CsPSSe2 in Immm, uniaxial strain ∥ [100]: -1.6%
functional: r2SCAN+SOC
volume: 33.7 Å3/atom

Ca2AlIn3O8 in Pm
functional: MACE-MPA-0 (machine-learned potential)
volume: 13.5 Å3/atom

Hf2PdSi2 in Immm
functional: r2SCAN
volume: 16.5 Å3/atom

Mg3Hf4Zr2 in P-1
functional: HSE06
volume: 23.1 Å3/atom

Pd2GaSi in P4/mmm
functional: r2SCAN
volume: 14.3 Å3/atom

Zn2PAt in I-42d
functional: r2SCAN
volume: 26.8 Å3/atom

EuMgZnAl in F-43m, pressure: 1.5 GPa
functional: MACE-MPA-0 (machine-learned potential)
volume: 21.5 Å3/atom

Hf2Se3Te in P3m1, uniaxial strain ∥ [1-100]: -1.5%
functional: r2SCAN+D3(BJ)
volume: 26.3 Å3/atom

SrZnW2O8 in I-4
functional: PBEsol
volume: 12.5 Å3/atom

SiGe in Imm2, pressure: 1.5 GPa
functional: r2SCAN
volume: 22.1 Å3/atom

CsPN2 in Fd-3m
functional: PET-MAD-S 1.6 (machine-learned potential)
volume: 13.9 Å3/atom

Ti2AlN in C2/m
functional: PBEsol
volume: 13.0 Å3/atom

indium orthoniobate (InNbO4) in C2/m
functional: MACE-MPA-0 (machine-learned potential)
volume: 14.9 Å3/atom
lab value: InNbO4 (P2/c): volume 11.96 Å³/atom (diffraction)

L12 Ni3Sn in Pm-3m
functional: HSE06
volume: 12.5 Å3/atom
lab value: volume 13.03 Å³/atom (diffraction)

CdTe in Cm
functional: PET-OMat-S (machine-learned potential)
volume: 36.4 Å3/atom
lab value: CdTe (F-43m): volume 34.01 Å³/atom (diffraction)

α-plumbic oxide, uniaxial strain ∥ [100]: +1%
functional: HSE06
volume: 13.5 Å3/atom
lab value: unstrained PbO2 (Pbcn): volume 13.49 Å³/atom (diffraction)